Calculated properties

At the GGA-PBEsol level, Zr2Nb2Ge3 [C2/m] (+2.25% biaxial strain in the (001) plane) shows a volume of 19 Å³ per atom.

At the HSE06+D3(BJ) level, Bi2Te3-type In2Te3 [R-3m] (at 1 GPa) shows a volume of 28 Å³ per atom. Experiment gives In2Te3 (F-43m) at ambient pressure a volume of 35.18 Å³/atom (diffraction).